| crystal | symmetry | case | lab value | functional | remark | volume [Å³/atom] |
|---|---|---|---|---|---|---|
| α-Ga₄GeO₈ | - | - | volume 10.84 Å³/atom (diffraction) | DFT (PBE) | - | 11.5 |
| MnCo3 | P4/mmm | - | - | PET-OMat-S (machine-learned potential) | - | 11.4 |
| Co₆AsP | C2 | -1.5% biaxial strain in the (010) plane | - | DFT (PBEsol) | - | 10.7 |
| Mo₅TiN₆ | P-3m1 | - | - | DFT (PBE) | - | 10.0 |
| PbZnTe₂ | P-4m2 | - | - | PBEsol+SOC | - | 36.0 |
| defect chalcopyrite CdGa₂Te₄ | - | - | volume 31.32 Å³/atom (diffraction) | DFT (PBEsol) | - | 31.3 |
| SnSi₅ | Imm2 | - | - | DFT (PBEsol) | - | 22.1 |
| TbMn₈Ge₃ | C2/c | - | - | DFT (PBE) | - | 13.8 |
| Sr2Pd4As2SbP | P4mm | +1.6% biaxial strain in the (100) plane | - | PET-MAD-S 1.6 (machine-learned potential) | - | 20.7 |
| Nb₂W₃C₂N₃ | P-6m2 | +2% biaxial strain in the (0001) plane | - | DFT (r2SCAN) | - | 11.0 |
| Cd₂Sn₂S₃Te | Pmmm | - | - | SevenNet-l3i5 (machine-learned potential) | - | 24.5 |
| Al₄TiC₄ | P-3m1 | - | - | DFT (PBE) | - | 11.3 |
| CdHg₂Te₃ | Imm2 | -2.4% biaxial strain in the (001) plane | - | Stillinger-Weber (force field) | - | 33.1 |
| CuCoOSe | R3m | - | - | DFT (PBE) | - | 14.6 |
| HfTiO₄ | Pmmm | - | - | PET-MAD-S 1.6 (machine-learned potential) | - | 11.5 |
| half-Heusler DyNiSb | - | - | volume 20.92 Å³/atom (diffraction) | DFT (r2SCAN) | - | 21.1 |
| Ta₂Be | I4/mcm | - | - | PET-OMat-S (machine-learned potential) | - | 14.9 |
| TaNbVN₃ | P3m1 | +1.2% biaxial strain in the (0001) plane | - | SevenNet-0 (machine-learned potential) | - | 10.7 |
| α-quartz SiO₂ | - | +1% uniaxial strain along [0001] | unstrained SiO2 (P3221): volume 12.56 Å³/atom (298 K, diffraction) | DFT (PBEsol) | - | 13.0 |
| LuF₃ | P-3m1 | - | - | DFT (PBEsol) | doubtful | 13.2 |
| Pt₂Ni₂GeSi₃ | Pm | +1.5% uniaxial strain along [010] | - | PET-OMat-S (machine-learned potential) | - | 14.2 |
| hexagonal-diamond Ge | - | +2.4% uniaxial strain along [11-20] | unstrained Ge (Fd-3m): volume 22.63 Å³/atom (298 K, diffraction) | DFT (r2SCAN) | - | 23.2 |
| Mo₂Co | I4/mcm | - | - | EAM (force field) | - | 14.3 |
| AuAg₃In₄ | P3m1 | - | - | PET-OMat-S (machine-learned potential) | - | 21.7 |